MACE-MPA-0+D3(BJ) (machine-learned potential) gives trigonal Al₄TeSe₂S (P3) a V/N of 25 Å3/atom. PET-OMat-S (machine-learned potential) predicts that rhombohedral ordered RuGe₀.₂₅Si₀.₇₅ (R3) (biaxial ε∥ = +0.5%, (0001) plane) has a V/N of 14 Å3/atom. MACE-MPA-0 (machine-learned potential) predicts that HfTaSiGe (Pm) has a V/N of 17 Å3/atom. MACE-MPA-0 (machine-learned potential) predicts that tetragonal GaTlPAs (I4̄m2) has a V/N of 26 Å3/atom. MACE-MPA-0 (machine-learned potential) predicts that B2 RuTi (external pressure of 6 GPa) has a V/N of 14 Å3/atom. When RuTi (Pm-3m) at ambient pressure is measured, the volume is 14.47 Å³/atom (diffraction). DFT (PBEsol) gives rhombohedral MgSi₂ (R3̄m) a V/N of 19 Å3/atom. DFT (PBEsol) predicts that tetragonal GeSb₂Te₄ (I4̄m2) has a V/N of 31 Å3/atom. DFT (PBEsol) predicts that cubic Fe₂Lu (Fd3̄m) has a V/N of 14 Å3/atom. DFT (PBEsol) gives trigonal ZrTaHfN₃ (P3m1) a V/N of 11 Å3/atom. DFT (LDA) gives tetragonal VNa₃O₄ (I4̄2m) a V/N of 14 Å3/atom. DFT (PBEsol) predicts that tetragonal ZrHfSr₂O₆ (P4/mbm) has a V/N of 14 Å3/atom. DFT (PBE) predicts that tetragonal SrIBr (P4/nmm) has a V/N of 39 Å3/atom. MACE-MPA-0 (machine-learned potential) gives rhombohedral ordered CdSe₀.₅Te₀.₅ (R3m) a V/N of 33 Å3/atom. EAM (force field) predicts that AgCu2Au (P3m1) has a V/N of 15 Å3/atom. rev-vdW-DF2 predicts that tetragonal TiHfPb₂O₆ (I4mm) has a V/N of 13 Å3/atom. DFT (r2SCAN) predicts that monoclinic PtMoTi₂Si₄ (Pm) has a V/N of 15 Å3/atom. revPBE gives trigonal ordered Si₀.₅Ge₀.₅ (P3̄m1) a V/N of 22 Å3/atom. SCAN predicts that trigonal WZrSi (P3m1) has a V/N of 18 Å3/atom. DFT (PBE) gives high quartz (SiO₂) a V/N of 14 Å3/atom. Experimentally, it has a volume of 13.23 Å³/atom (diffraction). MEAM (force field) gives trigonal Fe₂Mn (P3̄m1) (biaxial ε∥ = -1.5%, (0001) plane) a V/N of 12 Å3/atom. CHGNet 0.3.0 (machine-learned potential) predicts that LaYAl2S6 (R32) (+2.4% biaxial strain in the (0001) plane) has a V/N of 21 Å3/atom. DFT (PBE) gives LaGa2 (P6/mmm) a V/N of 24 Å3/atom. In the lab, it shows a volume of 23.79 Å³/atom (diffraction). PBE+U gives tetragonal Pt₉GdMg₂ (P4/mbm) a V/N of 18 Å3/atom. rSCAN predicts that tetragonal Ag₂LaLi (P4/mmm) ([110] axis strained uniaxially by -1.6%) has a V/N of 23 Å3/atom.